First-principles data

Compound & Symmetry & Functional & Average volume per atom [Å³ per atom] & experiment \\
\hline
AsP3 & R-3m & DFT (LDA) & 16.8 & - \\
Y4CaCdSe8 & F-43m & MACE-MPA-0+D3(BJ) (machine-learned potential) & 29.4 & - \\
BeCd2SSe2 & Imm2 & DFT-PBE & 23.6 & - \\
InAs & Cmc21 & PET-OMat-S (machine-learned potential) & 29.7 & InAs (F-43m): volume = 27.79 Å³/atom (diffraction) \\
SnPbS2 & P4/mmm & SevenNet-l3i5 (machine-learned potential) & 26.0 & - \\
NaGa4 & I4/mmm & DFT-r2SCAN & 19.5 & volume = 20.17 Å³/atom (diffraction) \\
In3Al2As5 & R3m & DFT-r2SCAN & 26.2 & - \\
BaSn5 & P6/mmm & DFT-PBEsol & 29.0 & - \\
ZnSe & P4/nmm & PBE+D3(BJ) & 21.5 & ZnSe (F-43m): volume = 22.55 Å³/atom (diffraction) \\
Na3LiV4O12 & C2 & DFT-PBEsol & 13.3 & - \\
ZrSiC2 & P3m1 & PET-OMAD-S (machine-learned potential) & 13.2 & - \\
KSbSe2 & P2/c & PET-MAD-S 1.6 (machine-learned potential) & 33.2 & KSbSe2 (P-1): volume = 30.48 Å³/atom (diffraction) \\
NaRhO2 & R-3m & DFT-PBEsol & 10.7 & volume = 10.75 Å³/atom (diffraction) \\
Ta3Mo & Fm-3m & DFT-PBE & 17.5 & - \\
MgZnS2 & P-4m2 & DFT-r2SCAN & 21.1 & - \\
Mg3ZnO4 & Pm-3m & rigid-ion Morse (force field) & 9.4 & - \\